First-principles data

Q: What does DD-r2SCANH with spin-orbit coupling give for Mg3 Se2 Te1 (No. 164)?
A: The computed bandgap energy is 1.48 eV.

Q: What does hybrid DFT (HSE06) give for Ba1 Mg1 O8 Si2 Sr2 (No. 164)?
A: The computed bandgap energy is 6.75 eV.

Task: estimate the DFT (r2SCAN) result for Ca1 Ge1 O5 Sn1 (No. 2).
Answer: computed bandgap energy 3.43 eV

Task: estimate the hybrid DFT (HSE06) result for Mn7 O12 Y1 (No. 204).
Answer: computed bandgap energy 0.00 eV

Q: What does DD-r2SCANH with spin-orbit coupling give for Ba1 Mg2 O3 (No. 71)?
A: The computed bandgap energy is 6.05 eV.

Task: estimate the hybrid DFT (HSE06) result for Au1 Bi1 O8 W2 (No. 12).
Answer: computed bandgap energy 3.35 eV

Experiment gives Cu2MgSiS4 (Pmn21) a band gap of 3.2 eV (powder, UV/Vis/NIR diffuse reflectance).
Q: What does hybrid DFT (HSE06) give for wurtz-stannite Cu2MgSiS4?
A: The computed bandgap energy is 3.13 eV.

Q: What does DFT (r2SCAN) give for La2Al2Sn (P4/mbm)?
A: The computed bandgap energy is 0.00 eV.

Task: estimate the r2SCAN+rVV10 result for Cd16 Mg8 Mn1 Se32 Zn7 (No. 82).
Answer: computed bandgap energy 1.60 eV

Experiment gives Al1 Au4 (cubic) a band gap of 0 eV (metallic, no gap).
Task: estimate the DFT (r2SCAN) result for Al1 Au4 (No. 87).
Answer: computed bandgap energy 0.00 eV

Task: estimate the DD-r2SCANH with spin-orbit coupling result for Ca2 Cd1 Se3 (No. 9).
Answer: computed bandgap energy 3.96 eV

When In3GaAs4 (alloy, F-43m) is measured, the band gap is 0.57 eV (13 K, photoluminescence).
Q: What does hybrid DFT (HSE06) give for luzonite-type In3GaAs4 (P-43m)?
A: The computed bandgap energy is 0.58 eV.

Task: estimate the PBE0 result for RbHf2Sb3O12 (R-3c).
Answer: computed bandgap energy 5.62 eV

Q: What does QSGW give for ordered In0.875Al0.125As (No. 216)?
A: The computed bandgap energy is 0.87 eV.

Q: What does hybrid DFT (HSE06) give for Cs1 Nd1 O2 (No. 194) (remark: 4f levels left out)?
A: The computed bandgap energy is 4.25 eV.

Q: What does r2SCANh give for Al16 N16 O15 Se1 Zn16 (No. 8)?
A: The computed bandgap energy is 2.93 eV.

Task: estimate the DFT (r2SCAN) result for Cu2 Pb1 Se2 Te1 (No. 44).
Answer: computed bandgap energy 0.00 eV

Task: estimate the hybrid DFT (HSE06) result for Br9 Cs1 K2 Sb2 (No. 164).
Answer: computed bandgap energy 2.28 eV

Task: estimate the DFT (r2SCAN) result for As1 Fe53 (No. 155).
Answer: computed bandgap energy 0.00 eV

Experiment gives SrHfO3 (cubic perovskite, Pm-3m) a band gap of 6.1 eV.
Q: What does r2SCAN+rVV10 give for tetragonal strontium hafnate (No. 140)?
A: The computed bandgap energy is 4.71 eV.

Task: estimate the DFT (r2SCAN) result for Pa2AuZn3 (Fmmm).
Answer: computed bandgap energy 0.00 eV

Q: What does G0W0 with spin-orbit coupling give for B1 Ba3 O7 P1 (No. 186)?
A: The computed bandgap energy is 5.86 eV.

Q: What does DFT (r2SCAN) give for calcium metagermanate wollastonite (No. 2)?
A: The computed bandgap energy is 4.20 eV.

Q: What does hybrid DFT (HSE06) give for InAsO3 (Pnma)?
A: The computed bandgap energy is 3.38 eV.

Q: What does DFT (r2SCAN) give for Sc2NpO6 (P42/mnm)?
A: The computed bandgap energy is 2.08 eV.

Measurements on Cu2ZnGeS4 (I-42m) find a band gap of 2.25 eV (stannite, 300 K, direct).
Q: What does DD-RSH-CAM with spin-orbit coupling give for stannite copper zinc germanium sulfide (No. 121)?
A: The computed bandgap energy is 2.25 eV.

Q: What does hybrid DFT (HSE06) give for Sr2TeF2 (P-3m1)?
A: The computed bandgap energy is 2.60 eV.

Q: What does GW (G0W0 from HSE06) give for Ba2 Cu2 S5 Zr1 (No. 12) (start: HSE06)?
A: The computed bandgap energy is 0.92 eV.

In the lab, Ba1 Bi2 O6 (P-31m) shows an optical gap of 1.93 eV (diffuse reflectance).
Q: What does DD-RSH-CAM with spin-orbit coupling give for Ba1 Bi2 O6 (No. 162)?
A: The computed bandgap energy is 4.20 eV.

Q: What does DFT (r2SCAN) give for B1 Se3 Y4 (No. 166)?
A: The computed bandgap energy is 0.00 eV.

When CdTiO3 (R-3) is measured, the band gap is 4.0 eV (film, 151.04 nm, UV-Vis transmission).
Q: What does hybrid DFT (HSE06) give for ilmenite cadmium titanate (No. 148)?
A: The computed bandgap energy is 4.66 eV.

As measured, Ge1 Hg2 Te4 (I-4) has a band gap of 0.4 eV (polycrystal, Goldsmid-Sharp estimate from the measured Seebeck maximum).
Q: What does hybrid DFT (HSE06) give for Ge1 Hg2 Te4 (No. 82)?
A: The computed bandgap energy is 0.80 eV.